First-principles data

Task: estimate the GW (G₀W₀@r2SCAN) result for the (10-10) face of thallous bromide (P6_3/mmc, No. 194) (11.6 Å thick).
Answer: calculated minimum direct band gap 4.447 eV
In experiments on bulk TlBr (Pm-3m), the smallest direct gap is 3.05 eV (optical).

Task: estimate the HSEsol result for the (11-20) surface of InAl3P3Sb (R3m) (8.1 Å film).
Answer: calculated minimum direct band gap 1.887 eV

Task: estimate the HSE06+D3 result for TiMo2S3Se3 (Cm).
Answer: calculated minimum direct band gap 0.843 eV

Task: estimate the DFT (PBEsol) result for a (100) film of Y2Ge3N4O3 (about 8 Å thick (on the ordered crystal's own axes), with Sb for the outermost N) (remark: doubtful: the gap is so narrow that the bands may be crossed or inverted).
Answer: calculated minimum direct band gap 0.280 eV

Q: What does r2SCAN meta-GGA give for the (10-10) face of NaYTl2Cl6 (R-3, No. 148) (8.7 Å thick)?
A: The calculated minimum direct band gap is 4.181 eV.

Q: What does HISS give for the (010) surface of CuPdBiSe3 (P212121) (4.0 Å film)?
A: The calculated minimum direct band gap is 1.002 eV.

Q: What does HSE06 hybrid DFT give for Rb2LiCoCl6 (P-3m1, No. 164)?
A: The calculated minimum direct band gap is 3.708 eV.

Q: What does HSE06 hybrid DFT give for the (010) face of Ga2AlPAs2 (Imm2, No. 44) (5.9 Å thick)?
A: The calculated minimum direct band gap is 1.319 eV.